DFT results

optB88-vdW predicts that Ta₂HfVSi₂ (Amm2, no. 38) (at 6 GPa) has a calculated band gap of 0.0 eV.
r²SCAN predicts that PrBaLiTeO₆ (F-43m, no. 216) has a calculated band gap of 0.0 eV.
optB88-vdW gives Mo4S4SeTe3 (P3m1) (+1.5% shear strain between [11-20] and [1-100]) a calculated band gap of 0.0 eV.
PW91 gives ZnHg₂S₃ (C2, no. 5) (on the lattice of Hg2ZnSe3) a calculated band gap of 1.3 eV.
HSE06 predicts that Co₄ScLiSe₈ (F-43m, no. 216) has a calculated band gap of 1.7 eV.
PBE predicts that InAlSc₈N₁₀ (P4/m, no. 83) has a calculated band gap of 0.6 eV.
Measurements on PbI2 (P-3m1) find a band gap of 2.3 eV. LDA predicts that 2H-plumbous iodide has a calculated band gap of 1.9 eV.
PBEsol gives Co₉NbTa₂ (P-3m1, no. 164) a calculated band gap of 0.0 eV.
Measurements on CuAl0.5Ga0.5O2 (alloy, R-3m) find a band gap of 2.84 eV (optical absorption). GW (G₀W₀@PBE) predicts that AlGaCu₂O₄ (P-3m1, no. 164) has a calculated band gap of 2.4 eV.
PBEsol predicts that Al₂In₄P₅Sb (Pm, no. 6) has a calculated band gap of 0.3 eV.
PBE predicts that titanium orthosilicate (P-6m2, no. 187) (+1% uniaxial strain along [11-20], other dimensions held) has a calculated band gap of 3.7 eV.
GLLB-SC predicts that a two-dimensional structure of GaInSe₂ (+2% uniaxial strain along a shortest lattice vector, other dimensions held) has a calculated band gap of 2.6 eV.
Measurements on GaP0.5As0.5 (alloy, F-43m) find a band gap of 2.05 eV. HSE06 predicts that Ga₂PAs (R3m, no. 160) (R3m order with 38% unlike pairs) has a calculated band gap of 1.6 eV.
PBEsol gives RuMoN₂ (Cmc2₁, no. 36) (+2% biaxial strain in the (001) plane) a calculated band gap of 0.0 eV.
PW91 predicts that NiCoFe₂ (R-3m, no. 166) has a calculated band gap of 0.0 eV.
In the lab, CdS (F-43m) shows a band gap of 2.42 eV (sphalerite, 298 K). r²SCAN+D3(BJ) gives cubic cadmium monosulfide (F-43m, no. 216) a calculated band gap of 1.5 eV.